crystal; space group; experimental value; theory; formation energy from the elements [eV per atom]
magnesium carbodiimide (MgCN2); R-3m, rhombohedral; formation enthalpy -252.3 kJ/mol; r2SCANh; -0.75
SnIn3O6; P-1, triclinic; -; r2SCAN+rVV10; -1.79
Cd2Si3Se7S; P1; -; DFT-r2SCAN; -0.59
rock-salt calcium monotelluride; Fm-3m, cubic; formation enthalpy -272.1 kJ/mol; DFT-r2SCAN; -1.93
ScMo2C2H; P-3m1, trigonal; -; DFT-r2SCAN; -0.42
wurtzite MnO; P63mc; MnO (rocksalt, Fm-3m): formation enthalpy -385.3 kJ/mol (298 K); DFT-r2SCAN; -1.90
CrSi2-type niobium digermanide; -; formation enthalpy -87.1 kJ/mol (hexagonal, 298 K, derived from disproportionation temperature and thermodynamic data); DFT-r2SCAN; -0.33
Zn2La; P63/mmc, hexagonal; Zn2La (Imma): formation enthalpy -101 kJ/mol, or -0.349 eV per atom (give or take 0.061, at 298 K, by solution calorimetry in tin); DFT-r2SCAN; -0.35
IrY; Cmcm, orthorhombic; IrY (phase not stated): formation enthalpy -132 kJ/mol, or -0.683 eV/atom (298 K, high temperature calorimetry); DFT-r2SCAN; -0.80
CoErH6; R-3m, rhombohedral; -; DFT-r2SCAN; -0.33
silver(I) chloride (AgCl); P63/mmc, hexagonal; AgCl (cubic, Fm-3m): formation enthalpy -127 kJ/mol, or -0.6581 eV/atom (298 K); DFT-r2SCAN; -0.64
MnPt3O8; R-3m; -; DFT-HSE06; -0.71
Bi2PbS4; R-3m, rhombohedral; -; r2SCAN+rVV10; -0.49
Cs2Te2S; Pnma, orthorhombic; -; r2SCAN+rVV10; -0.97
Lu4Sr3O9; R32, rhombohedral; -; DFT-r2SCAN; -3.48
Na2V3O7; P-31c; -; r2SCAN+U; -2.42
HfMo3O8; P63mc; -; DFT-r2SCAN; -2.42
InAg5Nb2Mg2; P4mm, tetragonal; -; DFT-PBEsol; -0.04
V4LaBa3O12; Im-3m, cubic; -; DFT-r2SCAN; -3.06
WO2F; C2/c, monoclinic; -; r2SCAN+U; -2.28
BaBiScHfS6; Pc; -; HSEsol; -1.65
Ta2BaSi4O14; Cmm2, orthorhombic; -; DFT-r2SCAN; -3.12
Nd3TlCs2Te6; C2/m, monoclinic; -; r2SCAN+rVV10; -1.53
MgNa3As; P4/nmm, tetragonal; -; DFT-r2SCAN; -0.43
Cd2MgP2; P-3m1, trigonal; -; DFT-r2SCAN; -0.32
Ta8AlIO25; I-4, tetragonal; -; DFT-HSE06; -2.52
Re3Cu2O9; P6/mmm, hexagonal; -; DFT-r2SCAN; -1.18
Ge7Si; P63mc, hexagonal; -; r2SCANh; 0.02
CuSi2P3; P31, trigonal; -; r2SCAN+rVV10; -0.27
TiP2O7; Fdd2; -; r2SCAN+rVV10; -2.63
AlNi2Li; Fm-3m, cubic; -; DFT-r2SCAN; -0.37
rubidium disilicate (Rb2Si2O5); P-43m, cubic; Rb2Si2O5 (phase not stated): formation enthalpy -587.5 kcal/mol (298 K); DFT-r2SCAN; -2.66